DFT results

Q: What does hybrid DFT (HSE06) give for Zn3Ge (Pm-3m) (remark: doubtful)?
A: The Fermi velocity averaged over the Fermi surface is 12.57 10⁵ m/s.

Q: What does hybrid DFT (HSE06) give for Ga3AlN3Sb (Cm) (-2.4% biaxial strain in the (001) plane) (remark: doubtful)?
A: The theoretical energy band gap is 0.21 eV.

Task: estimate the DFT (r2SCAN) result for ScGaAl2N4 (#156) (-1.5% [0001] uniaxial strain).
Answer: unit-cell edge length a 3.230 Å, lattice parameter c 10.24 Å, D_calc 4.032 g/cm^3, mean nearest-neighbour distance 1.922 Å, shortest Sc–neighbor distance in the first coordination shell 2.006 Å and largest Sc–ligand distance in the first coordination shell 2.144 Å

Q: What does DFT (PBEsol) give for MgZr3 (#139) (biaxially strained by +0.75% in the (001) plane) (remark: doubtful: the average over energy may be far from the value at the Fermi level itself, and can even change the other way)?
A: The density of states within about 0.2 eV of the Fermi energy is 0.786 states/eV per atom.

Task: estimate the DFT (r2SCAN) result for Zn5GaSn (#123).
Answer: formation enthalpy 0.17 eV per atom

Q: What does DFT (r2SCAN) give for HfCuIn (#194)?
A: The density of states within about 0.2 eV of the Fermi energy is 0.706 states/eV per atom, the polarization-averaged intraband plasma energy is 4.765 eV, the free-carrier plasma energy in the ab plane is 3.844 eV, the c-axis unscreened plasma energy is 6.210 eV, the directionally averaged resistivity–mean free path product is 10.21 10⁻¹⁶ Ω m² and the basal-plane ρλ is 15.96 10⁻¹⁶ Ω m².

Task: estimate the DFT (r2SCAN) result for Sc2NiAg (#225).
Answer: formation enthalpy -0.33 eV per atom

Q: What does DFT (r2SCAN) give for WCu2Al (#99)?
A: The room-temperature resistivity is 15.4 micro-ohm cm.

Q: What does DFT (r2SCAN) give for BaTiAs2 (P63/mmc)?
A: The lowest Γ-point phonon frequency excluding acoustic modes (imaginary reported as negative) is 65.53 cm^-1.

Q: What does TM give for MgZnS2 (#160) (-4.5% biaxial strain parallel to (0001), zero out-of-plane strain)?
A: The theoretical energy band gap is 2.96 eV.

Q: What does DFT (r2SCAN) give for LiRuF6 (#149) (biaxially strained by +3% in the (11-20) plane)?
A: The theoretical energy band gap is 1.89 eV.

Task: estimate the DFT (PBEsol) result for perovskite MgGeO3 (Pnma).
Answer: electron band mass 0.38 m_0

Task: estimate the PET-OMat-S (machine-learned potential) result for D03 triiron silicide.
Answer: average volume per atom 10.9 Å^3/atom
When Fe3Si (Fm-3m) is measured, the volume is 11.24 Å³/atom (diffraction).

Task: estimate the Stillinger-Weber (force field) result for Zn3Se2Te (#156) (remark: without LO-TO splitting).
Answer: highest phonon wavenumber at q = 0 (without LO–TO splitting) 325 cm^-1

Task: estimate the DFT (r2SCAN) result for Al5N2PAs2 (#8) (remark: doubtful).
Answer: electron band mass 0.38 m_0

Q: What does DFT (r2SCAN) give for rock-salt ZrN (Fm-3m) (-1.6% biaxial strain in the (111) plane) (remark: doubtful)?
A: The E_strained − E_unstrained is 8.363 meV per atom.